DFT results

PBE predicts that chalcopyrite magnesium silicon phosphide ((001) in-plane biaxial strain of -1.5%) has a minimum optical phonon frequency ω_min at the Γ point (imaginary modes negative) of 118.0 cm-1, a mean clamped-ion dielectric constant of 8.567 and a zero-frequency electronic refractive index (directional average) of 2.927. In experiments on unstrained MgSiP2 (I-42d), the electronic permittivity is 7.423 (single crystal, in the basal plane, ellipsometry).
LDA gives a sheet of InGaSSe (+3% biaxial strain in its plane) a minimum optical phonon frequency ω_min at the Γ point (imaginary modes negative) of 51.73 cm-1.
PBE predicts that trigonal ScInN₂ (No. 156) ((0001) in-plane biaxial strain of +2.4%) has a minimum optical phonon frequency ω_min at the Γ point (imaginary modes negative) of 129.2 cm-1.
PET-OMat-S+D3(BJ) (machine-learned potential) gives monoclinic Zr₂I₃Br₃ (No. 6) a minimum optical phonon frequency ω_min at the Γ point (imaginary modes negative) of 46.72 cm-1.
r2SCAN gives LiSbSe2 (Cm) a minimum optical phonon frequency ω_min at the Γ point (imaginary modes negative) of 25.32 cm-1.
PBE+D3(BJ) gives WMo3S5Se3 (Pm) (+4.5% shear strain between [010] and [001]) a minimum optical phonon frequency ω_min at the Γ point (imaginary modes negative) of 25.89 cm-1.
vdW-DF-cx gives orthorhombic OsSnSe (No. 31) a minimum optical phonon frequency ω_min at the Γ point (imaginary modes negative) of 83.62 cm-1.
MACE-MPA-0 (machine-learned potential) gives orthorhombic TaRh₂CuAl₈ (No. 65) a minimum optical phonon frequency ω_min at the Γ point (imaginary modes negative) of 33.52 cm-1.
EAM (force field) predicts that Fe3Pd (P-6m2) has a minimum optical phonon frequency ω_min at the Γ point (imaginary modes negative) of 65.27 cm-1.
PBE predicts that rhombohedral barium titanate (No. 160) (pressure: 15 GPa) has a minimum optical phonon frequency ω_min at the Γ point (imaginary modes negative) of 60.53 cm-1, a mean clamped-ion dielectric constant of 6.574, a zero-frequency electronic refractive index (directional average) of 2.564 and a refractive index difference n_e − n_o of -0.010. Measurements on BaTiO3 (P4mm) at ambient pressure find an electronic permittivity of 5.4, a refractive index of 2.39 (single crystal, wavelength not explicitly stated) and a size of the birefringence of 0.07 (single crystal).
PET-OMAD-S (machine-learned potential) gives NiAs-type NiBi (P63/mmc) a minimum optical phonon frequency ω_min at the Γ point (imaginary modes negative) of 95.24 cm-1.
PBEsol gives cubic titanium trialuminide a minimum optical phonon frequency ω_min at the Γ point (imaginary modes negative) of 262.1 cm-1.
PET-OMat-S (machine-learned potential) predicts that rhombohedral Mg₄Hg₄S₅Se₃ (No. 160) has a minimum optical phonon frequency ω_min at the Γ point (imaginary modes negative) of 16.20 cm-1.
PBEsol gives a 2D sheet of BiSbSe₃ (biaxial in-plane strain ε = +1.5%) a minimum optical phonon frequency ω_min at the Γ point (imaginary modes negative) of 45.10 cm-1.
PBE+D4 predicts that tetragonal Ga₂PN (No. 115) (pressure: 8 GPa) has a minimum optical phonon frequency ω_min at the Γ point (imaginary modes negative) of 140.9 cm-1.
MACE-MPA-0 (machine-learned potential) predicts that rhombohedral GaAlAsSb (No. 160) has a minimum optical phonon frequency ω_min at the Γ point (imaginary modes negative) of 55.36 cm-1.
PBEsol gives orthorhombic IrWO₅ (No. 38) a minimum optical phonon frequency ω_min at the Γ point (imaginary modes negative) of 74.84 cm-1.
revPBE+D3(BJ) predicts that wurtzite BAs (P63mc) has a minimum optical phonon frequency ω_min at the Γ point (imaginary modes negative) of 133.7 cm-1.
PBEsol predicts that tetragonal Al₅P₃As₂ (No. 119) has a minimum optical phonon frequency ω_min at the Γ point (imaginary modes negative) of 79.44 cm-1 and a zero-frequency electronic refractive index (directional average) of 2.962.
PBEsol predicts that KNbO3 (P4mm) (+1.6% uniaxial strain along [100]) has a minimum optical phonon frequency ω_min at the Γ point (imaginary modes negative) of -221.0 cm-1, a mean clamped-ion dielectric constant of 5.926 and a zero-frequency electronic refractive index (directional average) of 2.434. When unstrained KNbO3 (Amm2) is measured, the electronic permittivity is 4.69 and the refractive index is 2.3.
PBE gives hexagonal HfGa (No. 187) a minimum optical phonon frequency ω_min at the Γ point (imaginary modes negative) of 88.98 cm-1.
PBE+D3(BJ) predicts that trigonal W₂SSe₃ (No. 156) has a minimum optical phonon frequency ω_min at the Γ point (imaginary modes negative) of 27.55 cm-1, a mean clamped-ion dielectric constant of 12.79 and a zero-frequency electronic refractive index (directional average) of 3.576.
LDA predicts that orthorhombic Ga₂AlAs₃ (No. 44) ((001) in-plane biaxial strain of +1%) has a minimum optical phonon frequency ω_min at the Γ point (imaginary modes negative) of 76.77 cm-1.
PET-OMat-S (machine-learned potential) predicts that rhombohedral YAl₄N₅ (No. 166) has a minimum optical phonon frequency ω_min at the Γ point (imaginary modes negative) of 105.3 cm-1.